DFT results

[GLLB-SC] ordered In0.5Ga0.5P0.5As0.5 [No. 31]: calculated band-gap energy = 0.83 eV
[PBE] ordered CdS0.5Se0.5 [No. 160], [11-20]–[0001] shear strain: +3.6%: calculated band-gap energy = 0.60 eV
[PBE] tantala [No. 8], uniaxially strained by -0.8% along [001]: calculated band-gap energy = 3.06 eV [observed: Ta2O5 (phase not stated): band gap 4.0 eV (n-type)]
[GW (G₀W₀@PBE)] wurtzite AlN [P63mc], -1.5% biaxial strain in the (0001) plane, other dimensions held: calculated band-gap energy = 5.88 eV [observed: unstrained AlN (hexagonal, P63mc): band gap 6.28 eV (0 K)]
[PBE] PbSnCl4, sheet, +1% uniaxial strain along a shortest lattice vector: calculated band-gap energy = 2.47 eV
[B3LYP] wurtzite copper iodide, +1.6% strain along [0001], no Poisson relaxation: calculated band-gap energy = 2.61 eV [observed: unstrained CuI (F-43m): band gap 2.94 eV (300 K, direct)]
[r²SCAN] TiHfCSi [No. 160], at 6 GPa: calculated band-gap energy = 0.00 eV
[HSE06+D3(BJ)-ATM] MgScGaSnN4 [No. 6]: calculated band-gap energy = 2.45 eV
[HSE06@PBE] BGaAl2Sb4 [No. 8]: calculated band-gap energy = 0.64 eV
[PBE] tetragonal bismuth chloride oxide, at 8 GPa: calculated band-gap energy = 2.81 eV [observed: BiOCl (P4/nmm) at ambient pressure: band gap 3.19 eV]
[GW (G₀W₀@LDA)] Cd3S2Se [No. 156]: calculated band-gap energy = 1.18 eV
[RPBE] SrAs2O6 [No. 162]: calculated band-gap energy = 2.81 eV
[PBE] Sc3AlO6 [No. 8], cell parameters taken from Ga3AlO6: calculated band-gap energy = 2.21 eV
[PBE0@PBE] ordered Na0.5Li0.5C [No. 15], (001) plane strained biaxially by +0.75%: calculated band-gap energy = 5.50 eV
[LDA] PdNiZnAg [No. 8], cell parameters taken from PdNiAuAg: calculated band-gap energy = 0.00 eV
[PW91] MoReSe4 [No. 187]: calculated band-gap energy = 0.00 eV
[PBEsol] KAgF2 [No. 164]: calculated band-gap energy = 1.62 eV
[HSE03] ordered GaSb0.5PAs0.5 [No. 44], cell parameters taken from Ga2AlP2As: calculated band-gap energy = 0.00 eV
[PBE+SOC] Hf3S2Se3Te [No. 156], (0001) plane strained biaxially by +1.2%: calculated band-gap energy = 0.00 eV
[PBE] In2AsP [P-4m2], -2% uniaxial strain along [001]: calculated band-gap energy = 0.00 eV
[PBEsol] Al2S3 [R-3c]: calculated band-gap energy = 2.38 eV [observed: Al2S3 (wurtzite): band gap 4.1 eV (298 K)]
[PBEsol0] cubic BaSnO3 [Pm-3m]: calculated band-gap energy = 2.63 eV [observed: band gap 3.17 eV (cubic perovskite, single crystal, 5 K, optical absorption)]
[PBE0] hafnium orthosilicate [No. 5], cell parameters taken from GeSiO4: calculated band-gap energy = 6.99 eV [observed: unstrained HfSiO4 (amorphous): band gap 6.0 eV]
[rev-vdW-DF2] SnZn3Se2Te2 [No. 6]: calculated band-gap energy = 0.00 eV